Relaxed structures from a DFT study of Rh on Cu's site in Cu2O (Pn-3m)

They can include metastable forms and reference structures, such as a clean host or a free molecule. Learned potentials proposed many of the starting structures, and made any amorphous part.

A periodic cell (Cu35O18Rh, charge +2, atomic moments summing to 2.1 μB), relaxed in r2SCAN:
54
Lattice="0 -4.2466 -8.4931 -8.4931 0 4.2466 -4.2466 8.4931 0" pbc="T T T"
O -3.243 1.094 -7.489
Cu -4.219 -2.156 -6.455
Cu -4.257 2.256 -6.49
Cu -6.244 4.241 -6.509
Cu -2.187 0.045 -6.415
O -5.267 -1.09 -5.385
O -1.117 -1.026 -5.37
O -5.263 3.248 -5.319
O -9.549 3.251 -5.245
Cu -6.317 -2.104 -4.265
Cu -4.242 -0.01 -4.307
Cu -6.33 2.175 -4.273
Rh -8.489 -4.244 -4.248
Cu -2.116 -2.058 -4.226
Cu -8.421 -0.001 -4.235
Cu -10.735 2.269 -4.239
Cu -4.181 4.245 -4.223
Cu -8.485 4.314 -4.189
O -7.402 1.128 -3.206
O -3.211 1.061 -3.224
O -7.365 5.338 -3.151
O -7.34 -3.107 -3.121
Cu -6.394 -0.006 -2.169
Cu -2.166 -0.031 -2.169
Cu -4.272 2.109 -2.156
Cu -8.456 -2.065 -2.111
Cu -8.46 2.137 -2.093
Cu -10.569 4.277 -2.079
Cu -6.341 4.252 -2.077
Cu -4.277 6.313 -2.136
Cu -8.49 6.369 -2.125
O -5.367 -1.093 -1.098
O -5.393 7.357 -1.127
O -5.329 3.12 -1.042
O -9.524 3.185 -1.026
Cu -4.244 -0.067 -0.064
Cu -8.55 0.002 -0.026
Cu -1.995 1.981 -0.011
Cu -10.615 2.124 -0.001
Cu -6.403 2.072 0.023
Cu -4.31 4.249 -0.013
Cu -10.622 6.308 -0.022
Cu -6.416 6.353 0.016
Cu -8.495 4.258 0.058
O -3.179 0.995 0.992
O -7.468 0.999 1.07
O -11.618 5.275 1.123
O -7.463 5.335 1.133
Cu -6.366 4.245 2.122
Cu -8.474 1.994 2.239
Cu -10.546 4.207 2.168
Cu -8.508 6.402 2.202
Cu -6.487 0.006 2.261
O -9.488 3.156 3.24

A periodic cell (Cu35O18Rh), relaxed in r2SCAN with forces of up to 0.13 eV/Å left:
54
Lattice="0 -4.2466 -8.4931 -8.4931 0 4.2466 -4.2466 8.4931 0" pbc="T T T"
O -3.241 1.106 -7.491
Cu -4.241 2.298 -6.508
Cu -6.199 4.246 -6.516
Cu -4.188 -2.149 -6.446
Cu -2.195 0.052 -6.417
O -5.241 -1.069 -5.396
O -1.144 -1.039 -5.386
O -9.565 3.261 -5.26
O -5.236 3.262 -5.299
Cu -6.286 -2.079 -4.265
Cu -4.233 -0.006 -4.278
Cu -6.317 2.18 -4.286
Cu -2.129 -2.083 -4.243
Cu -8.421 -0.006 -4.245
Cu -10.765 2.307 -4.243
Rh -12.736 4.246 -4.246
Cu -8.483 4.295 -4.2
Cu -4.168 4.269 -4.198
O -7.383 1.12 -3.232
O -3.217 1.093 -3.206
O -7.378 5.321 -3.158
O -7.282 -3.054 -3.086
Cu -6.367 0.006 -2.176
Cu -2.182 -0.028 -2.173
Cu -8.471 -2.065 -2.117
Cu -8.443 2.127 -2.128
Cu -4.286 2.12 -2.127
Cu -6.36 4.243 -2.074
Cu -10.55 4.277 -2.075
Cu -4.261 6.316 -2.128
Cu -8.489 6.368 -2.126
O -5.452 7.304 -1.161
O -5.353 -1.076 -1.092
O -5.346 3.126 -1.019
O -9.515 3.153 -1.047
Cu -8.56 -0.021 -0.053
Cu -4.247 -0.048 -0.053
Cu -1.968 1.941 -0.003
Cu -10.613 2.124 -0.003
Cu -6.416 2.069 0.034
Cu -8.504 4.254 0.028
Cu -4.314 4.255 -0.001
Cu -10.606 6.334 -0.004
Cu -6.45 6.327 0.017
O -3.167 0.984 1.01
O -7.495 0.988 1.05
O -11.59 5.289 1.139
O -7.492 5.313 1.146
Cu -6.368 4.244 2.122
Cu -10.54 4.197 2.17
Cu -8.544 6.395 2.193
Cu -6.532 0.005 2.269
Cu -8.491 1.952 2.258
O -9.492 3.142 3.243

A periodic cell (Cu35O18Rh, atomic moments summing to 2.1 μB), relaxed in r2SCAN with forces of up to 0.12 eV/Å left:
54
Lattice="0 -4.2466 -8.4931 -8.4931 0 4.2466 -4.2466 8.4931 0" pbc="T T T"
O -3.221 1.094 -7.449
Cu -4.25 2.26 -6.453
Cu -6.259 4.255 -6.472
Cu -4.228 -2.151 -6.434
Cu -6.366 -0.001 -6.37
Cu -2.168 0.009 -6.418
O -5.264 -1.07 -5.378
O -1.103 -1.086 -5.4
O -9.538 3.241 -5.263
O -5.254 3.266 -5.277
Cu -6.303 -2.11 -4.278
Cu -2.113 -2.1 -4.253
Cu -8.451 -0.007 -4.261
Cu -4.247 0.019 -4.307
Cu -6.324 2.177 -4.26
Cu -10.722 2.256 -4.238
Rh -12.736 4.245 -4.247
Cu -8.463 4.287 -4.206
Cu -4.195 4.285 -4.176
O -7.395 1.089 -3.24
O -3.255 1.12 -3.222
O -7.375 5.333 -3.155
O -7.258 -3.133 -3.103
Cu -8.484 -2.144 -2.169
Cu -6.385 -0.008 -2.168
Cu -2.213 0.028 -2.18
Cu -4.242 -2.124 -2.126
Cu -8.437 2.108 -2.133
Cu -4.298 2.145 -2.113
Cu -10.521 4.221 -2.068
Cu -6.349 4.256 -2.079
Cu -4.247 6.389 -2.083
O -5.473 7.38 -1.15
O -5.356 -1.088 -1.097
O -9.48 3.131 -1.024
O -5.341 3.161 -1.005
Cu -8.539 -0.037 -0.074
Cu -4.272 -0.04 -0.043
Cu -2.008 1.991 -0.011
Cu -10.614 2.125 -0.001
Cu -6.412 2.07 0.011
Cu -4.282 4.257 0.015
Cu -10.618 6.344 0.001
Cu -6.425 6.359 0.029
Cu -8.484 4.231 0.059
O -7.481 0.981 1.028
O -3.194 1.006 1.011
O -11.627 5.332 1.149
O -7.463 5.318 1.13
Cu -6.475 -0.008 2.221
Cu -8.483 1.99 2.203
Cu -10.563 4.238 2.167
Cu -8.5 6.397 2.186
O -9.511 3.155 3.202

A periodic cell (Cu35O18Rh, charge -2), relaxed in r2SCAN with forces of up to 0.11 eV/Å left:
54
Lattice="0 -4.2466 -8.4931 -8.4931 0 4.2466 -4.2466 8.4931 0" pbc="T T T"
O -3.186 1.057 -7.432
Cu -4.243 2.268 -6.48
Cu -6.187 4.237 -6.522
Cu -4.248 -2.143 -6.407
Cu -2.171 -0.022 -6.379
O -5.272 -1.045 -5.354
O -1.125 -1.092 -5.328
O -9.528 3.223 -5.304
O -5.272 3.214 -5.243
Cu -6.362 -2.122 -4.33
Cu -8.495 0.004 -4.267
Cu -4.246 0.02 -4.256
Cu -8.445 4.237 -4.252
Cu -2.155 -2.117 -4.219
Cu -6.345 2.138 -4.24
Cu -2.121 2.12 -4.247
Cu -10.781 2.322 -4.242
Rh -12.73 4.246 -4.248
Cu -4.21 4.266 -4.196
O -7.418 1.052 -3.219
O -3.221 1.112 -3.184
O -7.426 5.297 -3.156
O -7.263 -3.052 -3.056
Cu -6.364 -0.004 -2.158
Cu -8.543 -2.147 -2.138
Cu -4.244 -2.122 -2.123
Cu -2.134 0.067 -2.124
Cu -8.461 2.083 -2.129
Cu -4.273 2.163 -2.113
Cu -10.597 4.177 -2.122
Cu -6.368 4.252 -2.088
Cu -4.187 6.387 -2.123
O -5.457 7.297 -1.194
O -5.303 -1.044 -1.089
O -9.514 3.133 -1.058
O -5.319 3.194 -1.025
Cu -8.526 -0.025 -0.058
Cu -4.289 0.016 0.013
Cu -1.949 1.922 -0.01
Cu -6.393 2.109 -0.004
Cu -8.487 4.231 0.007
Cu -4.237 4.244 0.016
Cu -10.577 6.366 -0.032
Cu -6.369 6.379 0.083
O -7.466 1.027 0.993
O -3.203 1.031 1.061
O -11.607 5.332 1.069
O -7.465 5.301 1.103
Cu -6.371 4.248 2.121
Cu -10.563 4.269 2.127
Cu -8.492 1.978 2.229
Cu -8.487 6.397 2.161
Cu -6.531 0.014 2.263
O -9.546 3.192 3.18

A periodic cell (Cu35O18Rh, charge -1, atomic moments summing to 1 μB), relaxed in r2SCAN:
54
Lattice="0 -4.2466 -8.4931 -8.4931 0 4.2466 -4.2466 8.4931 0" pbc="T T T"
O -3.231 1.095 -7.475
Cu -4.248 2.288 -6.487
Cu -6.21 4.241 -6.511
Cu -4.222 -2.146 -6.421
Cu -2.2 0.035 -6.41
O -5.254 -1.054 -5.374
O -1.149 -1.054 -5.38
O -9.535 3.248 -5.278
O -5.247 3.257 -5.266
Cu -6.313 -2.092 -4.286
Cu -8.445 0.003 -4.255
Cu -4.231 0.009 -4.274
Cu -6.321 2.177 -4.257
Cu -2.133 -2.092 -4.236
Cu -10.763 2.312 -4.247
Cu -8.46 4.268 -4.206
Cu -4.169 4.268 -4.185
O -7.396 1.103 -3.23
O -3.214 1.1 -3.198
O -7.383 5.316 -3.152
O -7.273 -3.049 -3.072
Cu -6.378 -0.001 -2.172
Cu -2.162 0.011 -2.15
Cu -8.514 -2.1 -2.139
Cu -8.447 2.123 -2.135
Cu -4.282 2.124 -2.117
Cu -10.57 4.236 -2.098
Cu -6.35 4.249 -2.077
Cu -4.217 6.347 -2.11
Cu -8.488 6.368 -2.126
O -5.459 7.296 -1.177
O -5.345 -1.071 -1.1
O -9.516 3.146 -1.053
O -5.334 3.143 -1.02
Cu -8.56 -0.02 -0.067
Cu -4.275 -0.022 -0.041
Cu -1.972 1.934 0
Cu -10.613 2.124 -0.003
Cu -6.412 2.07 0.006
Cu -8.502 4.241 0.023
Cu -4.29 4.246 0.008
Cu -10.599 6.343 -0.013
Cu -6.418 6.341 0.039
O -7.487 0.992 1.018
O -3.2 0.999 1.03
O -11.583 5.303 1.13
O -7.478 5.301 1.125
Cu -6.367 4.245 2.122
Cu -8.488 1.961 2.238
Cu -10.536 4.213 2.162
Cu -8.509 6.392 2.175
Cu -6.523 0.009 2.263
O -9.504 3.154 3.229
Rh -8.49 0.002 4.244

A periodic cell (Cu35O18Rh, charge +1, atomic moments summing to 1 μB), relaxed in r2SCAN:
54
Lattice="0 -4.2466 -8.4931 -8.4931 0 4.2466 -4.2466 8.4931 0" pbc="T T T"
O -3.239 1.098 -7.477
Cu -4.221 -2.161 -6.455
Cu -4.253 2.274 -6.491
Cu -6.242 4.244 -6.501
Cu -2.178 0.04 -6.416
O -5.28 -1.105 -5.388
O -1.105 -1.059 -5.407
O -5.245 3.269 -5.306
O -9.553 3.252 -5.245
Cu -6.31 -2.133 -4.26
Cu -4.26 -0.012 -4.319
Cu -6.321 2.184 -4.287
Cu -2.106 -2.074 -4.247
Cu -8.426 -0.003 -4.25
Cu -10.747 2.277 -4.237
Cu -8.48 4.309 -4.19
Cu -4.193 4.282 -4.188
O -7.38 1.111 -3.235
O -3.265 1.104 -3.247
O -7.362 5.341 -3.159
O -7.283 -3.158 -3.094
Cu -6.386 -0.011 -2.17
Cu -2.221 0.012 -2.204
Cu -8.45 -2.111 -2.147
Cu -8.424 2.118 -2.115
Cu -4.307 2.131 -2.137
Cu -6.343 4.257 -2.078
Cu -8.487 6.366 -2.127
Cu -4.285 6.363 -2.1
Cu -10.509 4.236 -2.047
O -5.451 7.406 -1.152
O -5.365 -1.1 -1.095
O -9.466 3.143 -1.003
O -5.349 3.135 -1.013
Cu -4.25 -0.064 -0.065
Cu -8.538 -0.031 -0.061
Cu -1.993 1.976 -0.011
Cu -10.613 2.124 -0.002
Cu -6.411 2.063 0.038
Cu -4.309 4.253 0.004
Cu -10.625 6.32 -0.004
Cu -6.422 6.38 0.014
Cu -8.474 4.26 0.072
O -3.18 0.992 0.994
O -7.488 0.98 1.059
O -7.45 5.349 1.14
O -11.629 5.311 1.159
Cu -6.367 4.245 2.123
Cu -8.481 1.978 2.242
Cu -10.556 4.212 2.169
Cu -8.508 6.406 2.205
Cu -6.493 0.001 2.253
O -9.495 3.152 3.23
Rh -8.493 0.008 4.243

A periodic cell (Cu35O18Rh, charge +1, atomic moments summing to 3.2 μB), relaxed in r2SCAN:
54
Lattice="0 -4.2466 -8.4931 -8.4931 0 4.2466 -4.2466 8.4931 0" pbc="T T T"
O -3.234 1.099 -7.464
Cu -6.294 4.252 -6.465
Cu -4.249 -2.145 -6.431
Cu -2.184 0.029 -6.409
Cu -4.266 2.226 -6.43
O -5.291 -1.083 -5.361
O -1.107 -1.051 -5.381
O -9.527 3.235 -5.259
O -5.276 3.259 -5.292
Cu -6.34 -2.126 -4.27
Cu -4.253 0 -4.302
Cu -6.33 2.17 -4.256
Cu -2.116 -2.067 -4.234
Cu -8.44 -0.011 -4.249
Cu -10.684 2.228 -4.235
Cu -8.464 4.298 -4.204
Cu -4.197 4.264 -4.2
O -7.401 1.097 -3.22
O -3.23 1.087 -3.226
O -7.368 5.339 -3.152
O -7.32 -3.139 -3.108
Cu -6.39 -0.012 -2.166
Cu -2.191 0.01 -2.161
Cu -8.477 -2.116 -2.132
Cu -8.446 2.116 -2.113
Cu -4.279 2.128 -2.141
Cu -10.542 4.238 -2.088
Cu -6.34 4.256 -2.083
Cu -8.489 6.368 -2.126
Cu -4.256 6.363 -2.115
O -5.36 -1.096 -1.097
O -5.413 7.386 -1.141
O -5.326 3.146 -1.031
O -9.497 3.159 -1.029
Cu -8.532 -0.016 -0.051
Cu -4.269 -0.051 -0.043
Cu -2.05 2.023 -0.011
Cu -10.611 2.124 -0.005
Cu -6.402 2.076 0.005
Cu -4.294 4.258 0.001
Cu -10.619 6.316 -0.015
Cu -6.394 6.376 0.023
Cu -8.479 4.248 0.051
O -7.458 0.991 1.043
O -3.208 1.015 1.012
O -11.627 5.299 1.132
O -7.444 5.333 1.113
Cu -6.369 4.247 2.122
Cu -6.438 0.001 2.216
Cu -8.471 2.022 2.182
Cu -10.549 4.22 2.16
Cu -8.485 6.394 2.186
O -9.501 3.151 3.216
Rh -8.491 0.002 4.245

A periodic cell (Cu79O40Rh), relaxed in r2SCAN:
120
Lattice="4.2466 8.4931 8.4931 8.4931 -4.2466 8.4931 4.2466 8.4931 -8.4931" pbc="T T T"
Cu 6.379 6.375 -4.241
Cu 4.271 8.523 -4.218
Cu 6.394 10.627 -4.228
O 5.281 5.324 -3.214
O 5.332 9.577 -3.151
Cu 2.148 4.297 -2.16
Cu 6.343 4.251 -2.162
Cu 4.239 6.399 -2.149
Cu 8.477 6.368 -2.143
Cu 6.387 8.498 -2.101
Cu 8.502 10.594 -2.12
O 3.196 3.215 -1.111
O 7.444 7.418 -1.05
O 7.408 11.645 -1.081
Rh 0 0.001 0
Cu 6.369 2.125 0
Cu 2.171 2.192 0.02
Cu 4.259 4.248 -0.025
Cu 8.475 4.207 -0.033
Cu 10.775 6.203 -0.004
Cu 6.38 6.354 0.003
Cu 4.247 8.495 -0.001
Cu 8.489 8.499 0
Cu 6.363 10.59 0.004
Cu 8.451 12.726 -0.023
O 9.572 5.248 1.01
O 9.506 13.818 1.011
O 5.344 1.074 1.104
O 5.318 5.291 1.057
O 5.309 9.533 1.08
O 9.544 9.568 1.055
O 1.192 1.177 1.173
Cu 10.779 4.237 1.96
Cu 8.498 15.021 1.97
Cu 4.275 2.148 2.15
Cu 6.388 4.245 2.126
Cu 2.143 4.27 2.14
Cu 4.237 6.349 2.105
Cu 8.545 6.328 2.087
Cu 6.379 8.462 2.121
Cu 10.59 8.509 2.131
Cu 8.473 10.607 2.129
Cu 10.578 12.785 2.088
Cu 2.194 0.046 2.189
Cu 8.496 2.123 2.154
Cu 12.762 6.402 2.169
Cu 6.346 12.691 2.159
O 7.472 7.395 3.142
O 11.623 11.695 3.144
O 3.226 -1.064 3.226
O 3.204 3.207 3.205
O 7.446 3.199 3.206
O 11.729 3.233 3.174
O 11.628 7.426 3.189
O 7.408 11.634 3.221
Cu 8.518 0.023 4.234
Cu 10.638 2.172 4.205
Cu 6.41 6.353 4.217
Cu 8.499 8.481 4.209
Cu 12.707 8.486 4.234
Cu 10.588 10.617 4.218
Cu 12.691 12.749 4.206
Cu 4.294 -0.008 4.286
Cu 6.398 2.125 4.276
Cu 4.28 4.257 4.261
Cu 8.487 4.26 4.284
Cu 10.577 6.389 4.277
Cu 6.348 10.57 4.288
Cu 8.468 12.718 4.257
O 5.364 1.045 5.349
O 9.578 1.107 5.271
O 5.36 5.317 5.306
O 5.258 9.508 5.319
O 9.54 9.542 5.287
O 13.783 9.536 5.29
O 13.76 13.806 5.266
O 9.514 5.347 5.351
Cu 4.224 6.34 6.325
Cu 8.49 10.618 6.34
Cu 12.711 10.596 6.344
Cu 14.792 12.697 6.304
Cu 6.408 -0.045 6.404
Cu 8.513 2.133 6.363
Cu 6.397 4.233 6.364
Cu 10.607 4.279 6.372
Cu 8.441 6.413 6.405
Cu 12.748 6.392 6.388
Cu 10.598 8.497 6.368
Cu 14.843 8.471 6.353
Cu 8.489 -2.281 6.524
Cu 6.207 8.504 6.534
O 15.794 11.565 7.32
O 7.443 3.172 7.438
O 11.678 3.209 7.413
O 11.668 7.451 7.436
O 11.641 11.669 7.389
O 7.48 -1.077 7.482
O 7.415 7.492 7.484
Cu 8.536 0.014 8.516
Cu 6.37 2.125 8.494
Cu 10.624 2.151 8.489
Cu 8.497 4.242 8.492
Cu 10.606 6.387 8.49
Cu 6.212 6.537 8.498
Cu 8.511 8.534 8.527
Cu 12.726 8.493 8.518
Cu 14.814 10.55 8.474
O 9.543 5.322 9.543
O 9.579 1.095 9.573
O 13.79 9.527 9.604
Cu 8.484 2.146 10.613
Cu 10.598 4.242 10.594
Cu 12.747 6.343 10.641
Cu 8.509 6.373 10.635
Cu 10.643 8.492 10.653
O 11.655 3.165 11.644
O 11.705 7.418 11.706
Cu 10.593 2.116 12.723
Cu 12.716 4.219 12.711
Cu 10.607 6.367 12.733

A periodic cell (Cu79O40Rh, charge -1, atomic moments summing to 1 μB), relaxed in r2SCAN:
120
Lattice="4.2466 8.4931 8.4931 8.4931 -4.2466 8.4931 4.2466 8.4931 -8.4931" pbc="T T T"
Rh 4.247 8.494 -8.491
Cu 6.378 6.366 -4.24
Cu 4.257 8.508 -4.209
Cu 6.388 10.625 -4.237
O 5.291 5.318 -3.197
O 5.325 9.575 -3.161
Cu 6.352 4.243 -2.147
Cu 4.236 6.381 -2.134
Cu 8.474 6.375 -2.132
Cu 6.379 8.501 -2.107
Cu 8.494 10.6 -2.126
O 3.193 3.204 -1.117
O 7.426 7.421 -1.05
O 7.423 11.664 -1.077
Cu 6.369 2.128 0.004
Cu 2.145 2.163 -0.019
Cu 4.246 4.239 -0.022
Cu 8.466 4.226 -0.014
Cu 10.765 6.208 -0.003
Cu 6.37 6.352 0.006
Cu 8.481 8.497 -0.004
Cu 6.371 10.604 -0.008
Cu 10.616 10.62 0.004
Cu 8.482 12.718 -0.006
O 9.547 5.269 1.034
O 9.539 9.563 1.048
O 9.531 13.798 1.034
O 5.329 1.078 1.094
O 5.301 5.289 1.057
O 5.308 9.551 1.061
O 1.192 1.193 1.188
Cu 10.78 4.24 1.963
Cu 8.504 15.024 1.975
Cu 4.256 2.143 2.142
Cu 2.13 4.259 2.141
Cu 6.38 4.251 2.126
Cu 4.228 6.346 2.11
Cu 8.516 6.347 2.096
Cu 6.374 8.491 2.116
Cu 10.581 8.504 2.125
Cu 8.479 10.613 2.123
Cu 10.597 12.764 2.101
Cu 2.166 0.003 2.16
Cu 8.49 2.129 2.159
Cu 12.726 6.399 2.152
Cu 6.356 12.713 2.167
O 7.452 7.421 3.149
O 3.216 -1.08 3.213
O 3.202 3.21 3.207
O 7.435 3.203 3.207
O 11.712 3.216 3.198
O 11.619 7.434 3.193
O 7.423 11.648 3.213
O 11.649 11.693 3.167
Cu 8.501 0.018 4.237
Cu 10.633 2.159 4.231
Cu 6.41 6.366 4.228
Cu 8.496 8.49 4.215
Cu 12.707 8.485 4.237
Cu 10.597 10.615 4.223
Cu 12.709 12.75 4.233
Cu 4.276 -0.006 4.264
Cu 6.387 2.131 4.275
Cu 4.281 4.259 4.262
Cu 8.491 4.252 4.282
Cu 10.578 6.377 4.27
Cu 6.353 10.581 4.265
Cu 8.484 12.722 4.258
O 5.338 1.05 5.33
O 9.561 1.093 5.282
O 5.37 5.309 5.305
O 9.534 5.322 5.347
O 5.275 9.524 5.299
O 9.55 9.54 5.289
O 13.782 9.536 5.293
O 13.771 13.821 5.284
Cu 10.629 0.029 6.33
Cu 4.26 6.341 6.346
Cu 8.493 10.612 6.338
Cu 14.821 12.738 6.336
Cu 6.388 -0.023 6.394
Cu 8.505 2.128 6.374
Cu 6.406 4.239 6.372
Cu 10.612 4.251 6.38
Cu 8.472 6.394 6.403
Cu 12.756 6.395 6.385
Cu 10.607 8.494 6.371
Cu 14.851 8.484 6.359
Cu 12.731 10.606 6.357
Cu 8.481 -2.285 6.521
Cu 6.208 8.501 6.534
O 15.794 11.548 7.31
O 7.447 3.178 7.448
O 11.677 3.189 7.435
O 11.683 7.454 7.439
O 11.654 11.668 7.405
O 7.455 -1.058 7.461
O 7.44 7.472 7.464
Cu 8.503 0.023 8.502
Cu 10.613 2.136 8.505
Cu 8.505 4.245 8.499
Cu 12.739 4.247 8.494
Cu 10.616 6.39 8.489
Cu 6.222 6.532 8.499
Cu 8.519 8.518 8.512
Cu 12.738 8.504 8.518
Cu 14.84 10.578 8.516
O 9.56 5.32 9.546
O 9.56 1.077 9.574
O 13.791 9.538 9.613
Cu 8.491 2.14 10.623
Cu 10.607 4.24 10.603
Cu 8.513 6.366 10.628
Cu 12.748 6.36 10.628
Cu 10.633 8.501 10.643
O 11.66 3.166 11.658
O 11.693 7.424 11.691
Cu 10.598 2.119 12.737
Cu 12.729 4.232 12.706
Cu 10.608 6.375 12.734

A periodic cell (Cu79O40Rh, charge +1, atomic moments summing to 1 μB), relaxed in r2SCAN:
120
Lattice="4.2466 8.4931 8.4931 8.4931 -4.2466 8.4931 4.2466 8.4931 -8.4931" pbc="T T T"
Cu 6.374 6.367 -4.229
Cu 4.269 8.531 -4.217
Cu 6.395 10.63 -4.229
O 5.268 5.319 -3.207
O 5.333 9.583 -3.153
Cu 6.333 4.246 -2.156
Cu 2.139 4.274 -2.145
Cu 4.23 6.392 -2.136
Cu 8.466 6.376 -2.144
Cu 6.385 8.503 -2.098
Cu 8.506 10.604 -2.112
O 3.191 3.195 -1.094
O 7.409 11.658 -1.076
O 7.442 7.426 -1.042
Cu 2.175 2.137 0.01
Cu 6.369 2.124 0.002
Cu 4.252 4.245 -0.019
Cu 8.475 4.216 -0.036
Cu 10.748 6.239 0
Cu 6.376 6.358 0.005
Cu 4.247 8.494 0.001
Cu 8.502 8.492 0.01
Cu 6.365 10.599 0.007
Cu 10.616 10.619 0.002
Cu 8.454 12.731 -0.015
O 9.559 5.268 1.014
O 9.498 13.827 1.027
O 5.343 1.071 1.104
O 5.317 5.288 1.057
O 5.315 9.531 1.076
O 9.555 9.563 1.065
O 1.195 1.104 1.151
Cu 10.731 4.252 2.003
Cu 8.479 15.008 1.998
Cu 8.494 2.127 2.148
Cu 6.386 4.247 2.128
Cu 2.141 4.261 2.137
Cu 4.242 6.349 2.109
Cu 8.522 6.336 2.095
Cu 12.774 6.374 2.125
Cu 6.379 8.465 2.129
Cu 10.609 8.492 2.12
Cu 8.478 10.608 2.129
Cu 10.575 12.782 2.093
Cu 2.213 0.016 2.201
Cu 4.279 2.14 2.153
O 11.621 11.685 3.14
O 3.242 -1.082 3.247
O 3.206 3.202 3.201
O 7.445 3.2 3.204
O 11.712 3.241 3.186
O 7.457 7.393 3.165
O 11.664 7.409 3.164
O 7.405 11.642 3.207
Cu 10.637 2.17 4.227
Cu 6.384 6.359 4.238
Cu 8.489 8.477 4.228
Cu 12.719 8.482 4.227
Cu 10.589 10.61 4.218
Cu 8.459 12.73 4.243
Cu 12.685 12.747 4.198
Cu 4.301 -0.006 4.298
Cu 8.527 0.01 4.253
Cu 6.396 2.132 4.278
Cu 4.267 4.261 4.269
Cu 8.497 4.264 4.268
Cu 10.602 6.382 4.258
Cu 6.349 10.571 4.27
O 13.744 13.822 5.248
O 9.58 1.098 5.29
O 5.321 5.334 5.333
O 9.53 5.348 5.331
O 5.274 9.501 5.312
O 9.541 9.542 5.291
O 13.781 9.541 5.296
O 5.365 1.056 5.356
Cu 8.492 10.614 6.348
Cu 12.707 10.603 6.344
Cu 14.774 12.725 6.295
Cu 6.411 -0.04 6.403
Cu 8.507 2.132 6.368
Cu 6.377 4.251 6.376
Cu 10.607 4.276 6.367
Cu 4.212 6.368 6.374
Cu 8.464 6.404 6.402
Cu 12.744 6.393 6.388
Cu 10.6 8.495 6.368
Cu 14.844 8.482 6.361
Cu 8.506 -2.266 6.499
Cu 6.255 8.49 6.494
O 15.791 11.638 7.348
O 7.431 3.179 7.431
O 11.671 3.21 7.42
O 11.669 7.454 7.439
O 11.642 11.671 7.393
O 7.487 -1.084 7.47
O 7.427 7.473 7.483
Rh 8.491 -4.24 8.493
Cu 8.533 0.009 8.512
Cu 10.622 2.143 8.489
Cu 8.484 4.25 8.485
Cu 10.61 6.383 8.491
Cu 6.234 6.508 8.499
Cu 8.511 8.525 8.532
Cu 12.732 8.496 8.515
Cu 14.811 10.603 8.487
O 9.545 5.314 9.538
O 9.578 1.084 9.573
O 13.795 9.545 9.591
Cu 8.48 2.136 10.609
Cu 10.601 4.238 10.594
Cu 12.755 6.35 10.631
Cu 8.52 6.364 10.639
Cu 14.847 8.468 10.643
Cu 10.653 8.495 10.652
O 11.654 3.159 11.65
O 11.718 7.422 11.703
Cu 10.592 2.114 12.728
Cu 12.718 4.211 12.714
Cu 10.612 6.374 12.724

A periodic cell (Cu35O18Rh), relaxed in HSE06 with forces of up to 0.20 eV/Å left:
54
Lattice="0 -4.2466 -8.4931 -8.4931 0 4.2466 -4.2466 8.4931 0" pbc="T T T"
O -3.239 1.109 -7.494
Cu -4.239 2.274 -6.493
Cu -6.228 4.246 -6.494
Cu -4.193 -2.152 -6.439
Cu -2.184 0.051 -6.426
O -5.245 -1.07 -5.392
O -1.14 -1.041 -5.384
O -9.573 3.257 -5.259
O -5.236 3.261 -5.312
Cu -6.289 -2.078 -4.258
Cu -2.131 -2.099 -4.254
Cu -4.234 0.003 -4.286
Cu -6.317 2.187 -4.283
Rh -8.49 -4.245 -4.247
Cu -8.437 0.007 -4.241
Cu -10.743 2.279 -4.247
Cu -8.477 4.287 -4.206
Cu -4.176 4.276 -4.203
O -7.384 1.12 -3.232
O -3.216 1.092 -3.204
O -7.382 5.318 -3.159
O -7.3 -3.075 -3.102
Cu -6.372 0.013 -2.166
Cu -2.183 -0.029 -2.172
Cu -8.468 -2.069 -2.119
Cu -8.451 2.128 -2.131
Cu -4.279 2.119 -2.12
Cu -6.358 4.235 -2.084
Cu -10.549 4.277 -2.077
Cu -4.265 6.318 -2.128
Cu -8.489 6.369 -2.125
O -5.349 -1.072 -1.091
O -5.433 7.324 -1.145
O -5.346 3.127 -1.018
O -9.516 3.154 -1.048
Cu -8.555 -0.028 -0.045
Cu -4.253 -0.041 -0.045
Cu -1.99 1.97 -0.002
Cu -10.613 2.124 -0.002
Cu -6.414 2.062 0.033
Cu -8.5 4.244 0.036
Cu -4.296 4.241 -0.007
Cu -10.603 6.348 0.006
Cu -6.445 6.325 0.009
O -3.159 0.991 1.009
O -7.496 0.989 1.064
O -11.593 5.291 1.136
O -7.489 5.316 1.143
Cu -6.367 4.246 2.122
Cu -6.504 0.003 2.245
Cu -8.494 1.976 2.244
Cu -10.549 4.198 2.178
Cu -8.54 6.399 2.19
O -9.495 3.139 3.245

A periodic cell (Cu35O18Rh, charge -1, net moment 1 μB), relaxed in HSE06:
54
Lattice="0 -4.2466 -8.4931 -8.4931 0 4.2466 -4.2466 8.4931 0" pbc="T T T"
O -3.224 1.092 -7.472
Cu -4.241 2.272 -6.476
Cu -6.229 4.243 -6.49
Cu -4.221 -2.151 -6.422
Cu -2.185 0.027 -6.417
O -5.255 -1.058 -5.375
O -1.143 -1.057 -5.372
O -9.542 3.244 -5.276
O -5.248 3.252 -5.271
Cu -6.314 -2.092 -4.278
Cu -8.458 0.008 -4.253
Cu -4.234 0.015 -4.28
Cu -6.325 2.178 -4.257
Cu -2.138 -2.109 -4.248
Cu -10.744 2.286 -4.249
Cu -8.459 4.268 -4.219
Cu -4.179 4.277 -4.193
O -7.398 1.101 -3.229
O -3.213 1.1 -3.198
O -7.391 5.311 -3.155
O -7.285 -3.059 -3.08
Cu -6.378 0.005 -2.163
Cu -2.166 0.002 -2.154
Cu -8.503 -2.097 -2.132
Cu -4.242 -2.124 -2.125
Cu -8.46 2.121 -2.138
Cu -4.27 2.127 -2.113
Cu -10.566 4.245 -2.095
Cu -6.352 4.242 -2.086
Cu -4.23 6.345 -2.117
O -5.448 7.307 -1.169
O -5.339 -1.065 -1.096
O -9.517 3.148 -1.053
O -5.333 3.145 -1.021
Cu -8.551 -0.029 -0.057
Cu -4.274 -0.021 -0.03
Cu -1.99 1.961 0
Cu -10.612 2.124 -0.002
Cu -6.408 2.069 0.007
Cu -8.498 4.234 0.03
Cu -4.276 4.24 0.004
Cu -6.418 6.339 0.03
Cu -10.594 6.358 -0.002
O -7.485 0.997 1.023
O -3.192 1.003 1.028
O -11.588 5.306 1.123
O -7.478 5.306 1.126
Cu -6.367 4.247 2.122
Cu -6.504 0.005 2.242
Cu -8.492 1.976 2.228
Cu -10.549 4.221 2.168
Cu -8.512 6.399 2.175
O -9.51 3.156 3.224
Rh -8.49 0 4.246
